Calculated properties

When GeSiTe3 (space group P-31m) is calculated with HSE06, the D_calc is 5.33 g/cm3 and the E_compound − E_competing phases is 49 meV atom⁻¹.

When IrY2O6 (space group P21/c, No. 14) is calculated with r2SCAN, the phonon MFP at 50% of cumulative κL at 300 K from the Boltzmann transport equation with r2SCAN is 34.1 nm and the four-phonon scattering rate of heat-carrying phonons normalized to their total rate at 300 K (Boltzmann equation, r2SCAN functional) is 5.8 %.

Measurements on Fe0.5Pd0.5 (alloy, Fm-3m) find a saturation moment per atom of 1.586 μB. When L10 PdFe (space group P4/mmm, No. 123) is calculated with r2SCAN, the net spin moment is 1.75 μ_B/atom.

We ran r2SCAN on AgAsO2 (space group C2, No. 5) and found that its calculated energy gap is 2.76 eV.

We ran r²SCAN+rVV10 on Sr4Se3 (space group R-3m) and found that its E_f is -2.00 eV per atom.

When Ga3Mn2 (space group P4132, No. 213) is calculated with r2SCAN, the E_f is -0.11 eV per atom.

When Ti4GeN3 (space group P63/mmc, No. 194) is calculated with r2SCAN, the intrinsic resistivity at 300 K is 32.4 μΩ·cm.

We ran HSE06 on AlScCO (space group P63mc, No. 186) and found that its maximum directional lattice thermal conductivity κ_lat at T = 300 K (BTE with HSE06 force constants) is 28.51 W/m-K.